Computed values

Task: estimate the PET-OMat-S (machine-learned potential) result for TaN (No. 194).
Answer: volume 11 Å^3/atom
In the lab, TaN (P6/mmm) shows a volume of 11.28 Å³/atom (diffraction).

Task: estimate the rVV10 result for PdNiPt$_2$O$_8$ (No. 2).
Answer: volume 11 Å^3/atom

Q: What does rev-vdW-DF2 give for SnBiS (C2/m) (at 6 GPa)?
A: The volume is 26 Å^3/atom.

Task: estimate the HSE06 hybrid DFT result for Mg$_4$Ca$_4$Si$_3$Ge (No. 107) (under biaxial strain of +1% in the (001) plane).
Answer: volume 24 Å^3/atom

Task: estimate the r2SCAN+rVV10 result for AlGa$_4$Co$_5$ (No. 123).
Answer: volume 11 Å^3/atom

Q: What does r2SCAN meta-GGA give for Mo$_2$Zr$_3$HfSi$_4$ (No. 38)?
A: The volume is 17 Å^3/atom.

Q: What does r2SCAN+rVV10 give for CoTeCl (No. 12)?
A: The volume is 21 Å^3/atom.

Q: What does r2SCAN meta-GGA give for Rh$_5$CrV$_2$ (No. 44) (remark: doubtful)?
A: The volume is 13 Å^3/atom.